Simulation summary

Task: estimate the MS2 result for ZrSeTe (P-6m2) (remark: doubtful: it includes the strain energy of another functional's geometry).
Answer: heat of formation -1.04 eV/atom

Q: What does PET-OMAD-S (machine-learned potential) give for the gallium indium antimonide Ga3In2Sb5 (R3m)?
A: The cell volume per atom is 30.9 Å^3/atom.

In experiments on CsCl (Fm-3m), a = 7.1 Å (rock-salt, high-temperature phase, above 445 C) and the density is 3.23 g/cm³ (halite type, high-temperature phase).
Q: What does PBEsol give for B1 cesium chloride?
A: The a-axis lattice constant is 6.886 angstrom, the mass density is 3.425 g/cm3, the mean nearest-neighbor separation is 3.443 angstrom and the shortest Cs nearest-neighbor distance is 3.443 angstrom.

When unstrained InP (zincblende, F-43m) is measured, the hole mass is 0.6 m_e.
Task: estimate the GLLB-SC result for zinc-blende indium phosphide (under uniaxial strain of +0.75% in the [110] direction).
Answer: harmonic mean of the directional hole effective masses 0.171 mₑ

Q: What does PBE give for the Ru-Co-Ni-Al compound RuCoNi2Al5 (Pmm2) (8 GPa) (remark: doubtful)?
A: The magnetic moment per atom is 0.21 Bohr magnetons per atom.

Q: What does PBEsol give for ScNbSn4 (I422)?
A: The mean density of states in a window of roughly ±0.2 eV centred on E_F is 0.742 states/eV per atom.

As measured, unstrained TaVO5 (Pnma) has a volume of 16.19 Å³/atom (diffraction).
Q: What does r2SCAN give for TaVO5 (P21/m) (+1.5% biaxial strain in the (010) plane)?
A: The cell volume per atom is 13.2 Å^3/atom.

As measured, CdZnSe2 (alloy, F-43m) has a band gap of 2.1 eV (experimental value quoted from Adachi's 2009 compilation).
Task: estimate the LDA result for the cadmium zinc selenide CdZnSe2 (R3m).
Answer: calculated lowest direct bandgap 0.488 eV

Task: estimate the PBE result for the hafnium zirconium nitride HfZrN2 (P-6m2) (fixed HfTiN2 cell).
Answer: mean nearest-neighbor separation 2.207 angstrom and average distance from the Zr site to its 6 nearest neighbors 2.213 angstrom

Task: estimate the PBE result for the hafnium niobium nitride HfNbN2 (Pmmn).
Answer: heat of formation -1.43 eV/atom

Task: estimate the LDA result for WNbS2Te2 (P-6m2) (remark: doubtful: it includes the strain energy of another functional's geometry).
Answer: heat of formation -0.63 eV/atom

Q: What does PBEsol give for delta-tungsten mononitride (P-6m2)?
A: The stiffness matrix element C13 is 281.7 GPa, the stiffness matrix element C33 is 748.2 GPa and the stiffness matrix element C44 is 128.1 GPa.